Simulation summary

AgRb2Sb [Cmcm, #63]
functional: r²SCAN
net spin moment: 0.00 μB/atom

Ni6SiTi [Fm-3m, #225]
functional: r²SCAN
shear elastic modulus: 108 GPa
modulus of elasticity: 280 GPa

AgBi2RhSc2 [P-4m2, #115]
functional: r2SCAN+rVV10
formation energy: -0.65 eV atom⁻¹

La2LiO6Ru [P21/c, #14]
functional: a test of r2SCAN's magnetic order (no splitting calculated)
mean AM spin splitting at the HSE06 level: 0.000 eV

Ni5Sb5Sc2Y3 [Imm2, #44]
functional: r²SCAN
net spin moment: 0.00 μB/atom

Fe4HfLu [F-43m, #216]
functional: r²SCAN
largest atom-resolved magnetic moment: 2.49 μB
Js: 0.93 T
absolute value of the spin polarization at EF: 21 %
energy of the lowest non-ferromagnetic order relative to the ferromagnetic state: 162 meV per magnetic atom

BaGa2O4 [P6322, #182]
functional: PBE
formation energy: -2.18 eV atom⁻¹

CFeO3 [C2/c, #15]
functional: r2SCANh
r²SCANh bandgap Eg: 2.66 eV

Cl3IrTe6 [R-3c, #167], gap: HSE06, wavelength: 589, thickness: 500
functional: an independent-particle absorption spectrum with spin-orbit coupling (PBE, with HSE06's shift)
calculated blueshift of the optical absorption onset from the electronic band gap, spin–orbit effects included: 0.43 eV
polarization-dependent absorption edge shift including spin-orbit effects: 0.02 eV
linear absorption coefficient at a wavelength of 589 nm including spin-orbit effects: 4.78 per μm
upper limit of solar power conversion efficiency (PCE) for a 500 nm film with SOC included: 19.9 %
real part of the complex refractive index at 589 nm including spin-orbit effects: 4.30
SOC-included refractive-index anisotropy Δn at 589 nm: 0.636

NOP [Pca21, #29]
functional: HSE06
calculated band gap: 6.09 eV

GaLuO3 [Pnma, #62]
functional: r²SCAN
volume per atom: 11.8 Å3/atom

AcCl2H [P63/mmc, #194]
functional: optB86b-vdW
calculated monolayer Eg,dir − Eg: 0.35 eV
isolated-layer ionization energy IE (work function if metallic): 7.46 eV
vacuum potential step across an isolated monolayer: 0.00 eV
calculated bandgap difference ΔEg (isolated layer minus bulk crystal): 0.41 eV
net magnetic moment per unit area of a freestanding monolayer: 0 μB per nm²

B4Os5Zn [P-6m2, #187]
functional: PBE
volume per atom: 11.3 Å3/atom

Br5Nb [C2/m, #12]
functional: r2SCAN+rVV10
density: 4.39 g/cc
energy relative to competing phases: 6 meV/atom
cohesive energy (E_coh): 3.37 eV atom⁻¹
measured: Br5Nb (orthorhombic): density 4.43 g/cm³ (X-ray density from lattice parameters, X-ray powder diffraction)

orthorhombic MgN2Si [Pna21, #33]
functional: HSE06
volume per atom: 10.6 Å3/atom

AlCuN3P [P21, #4]
functional: r2SCANh
calculated band gap: 3.14 eV

Cr2F7Sc [C2/m, #12]
functional: r2SCAN+U
formation energy: -3.27 eV atom⁻¹

BrI3Ti [Pc, #7]
functional: r2SCAN+D4
net spin moment: 0.00 μB/atom

BaZrN2 [P4/nmm]
functional: HSE06
calculated band gap: 2.07 eV
measured: band gap 1.97 eV (polycrystal, optical absorption edge)

Br2V [P312, #149]
functional: r2SCAN+rVV10
volume per atom: 24.4 Å3/atom

Mg2S4Si [I-42m, #121]
functional: r²SCAN
formation energy: -1.28 eV atom⁻¹

ClH2IO [Cm, #8]
functional: r2SCAN+D4
volume per atom: 20.6 Å3/atom

BeLiO4P [I212121, #24]
functional: r²SCAN
calculated band gap: 7.03 eV

β-CoCsO2
functional: r2SCAN+rVV10
maximal altermagnetic spin-splitting energy: 0.01 eV
mean altermagnetic spin-splitting energy ⟨ΔE⟩: 0.002 eV
altermagnetic (AM) stabilisation energy ΔE = min(E_non-AM) − min(EAM): 0.0 meV per magnetic atom